[LDA] ZrYN2(10-10) surface [R-3m, no. 166], 9.5 Å film: density of states within about 0.2 eV of the Fermi energy = 0.409 states/eV per atom
[r²SCAN+rVV10] Ni2TiTe3 [P21/m, no. 11], point defect Hf_{Ti}, 1 in 4: unit-cell parameter a = 7.359 Å, unit-cell parameter b = 3.813 Å, lattice parameter c = 10.17 Å, mean distance between the dopant and its 10 nearest neighbours = 2.839 Å, volume change per atom = 1.367 %
[BEEF-vdW] VCoGe [Pnma], (100) surface, 14.9 Å film: work function φ = 4.18 eV
[r2SCAN] Sc2YS3(10-10) surface [P-3m1, no. 164], 12.9 Å film: average distance from each atom to its closest neighbor = 2.568 Å, extent of the slab's atomic coordinates along the surface normal = 11.91 Å, separation of the closest pair of atoms = 2.448 Å
[BLYP] Al5Ga3P5As3 [Cm, no. 8], point defect Cd_{Ga} (site 3 of 3), 1 in 6 (remark: doubtful: it includes the strain energy of another functional's geometry): substitution energy = 1.30 eV
[SCAN] MgS [F-43m]: average volume per atom = 22.6 A^3/atom; vs lab value: MgS (Fm-3m): volume = 17.61 Å³/atom (diffraction)
[LDA] Ir2Hf2La(100) surface [I4/mmm, no. 139], 8.9 Å film (remark: doubtful: it includes the strain energy of another functional's geometry): surface energy γ = 1.85 J m⁻²
[PBEsol] In2NAs(110) surface [Pmc21, no. 26], 16.9 Å film: theoretical bandgap = 0.24 eV
[GAM] GaInAsSb [Cm, no. 8]: theoretical gap between the highest occupied and lowest unoccupied levels = 0.000 eV
[r²SCAN+rVV10] Zn2HgS3 [R3m, no. 160], point defect Cu_{Zn} (site 1 of 2), 1 in 8 (remark: doubtful: the moment doesn't fit the electron count, so bands are partly filled on this k-mesh): total spin magnetic moment of the cell = 0.662 μ_B, highest spin moment of any atom = 0.217 μ_B
[MACE-MPA-0 (machine-learned potential)] Fe2Si [P-3m1], (11-20) surface, 3.9 Å film: surface energy γ = 2.09 J m⁻²
[PET-OMat-S (machine-learned potential)] Ni9CuSi2 [P4/mmm], neutral Ni vacancy (site 4 of 4), 48-atom cell, from the pure elements: formation enthalpy = 1.37 eV
[PBEsol] SrCuGe [P213]: average volume per atom = 22.6 A^3/atom
[MS-PBEl] SrCaSi [F-43m], (110) surface, 10.4 Å film: VBM depth below vacuum = 2.97 eV
[OFR2] Sc6GeSe2S3 [C2/m, no. 12], point defect Va_{Se}[0], 36-atom cell: density of states within about 0.4 eV of the Fermi energy = 0.475 states/eV per atom
[r2SCAN] Rh2Ti2AsP [P-4m2, no. 115]: K0 = 178 GPa
[r2SCAN] Ta3B4 [Immm], W substituting for Ta (7-fold site), 1 in 15: density of states within about 0.4 eV of the Fermi energy = 0.272 states/eV per atom
[LDA] Ga2Au2MgSr(10-10) surface [P-3m1, no. 164], 3.9 Å film (remark: doubtful: it includes the strain energy of another functional's geometry): surface energy γ = 1.36 J m⁻²
[PET-MAD-S 1.6 (machine-learned potential)] Y2Zn6Ge3 [P-62m] (remark: without LO-TO splitting): highest phonon wavenumber at q = 0 (without LO–TO splitting) = 257 1/cm
[PBEsol] Al2SiGeO6 [P31m, no. 157]: theoretical bandgap = 4.28 eV
[PBEsol] Ru2CuO6 [P42/mnm]: K0 = 226 GPa
[PBEsol] Sc2AsSb(110) surface [P4/mmm, no. 123], 11.2 Å film: density of states within about 0.2 eV of the Fermi energy = 0.114 states/eV per atom
[AM05] AgMg5Ba6(100) surface [Cmmm, no. 65], 9.0 Å film (remark: doubtful: it includes the strain energy of another functional's geometry): surface energy γ = 0.58 J m⁻²
[HSE06] NbTi4Ge3(101) surface [I4/mcm, no. 140], 11.3 Å film: work function φ = 3.79 eV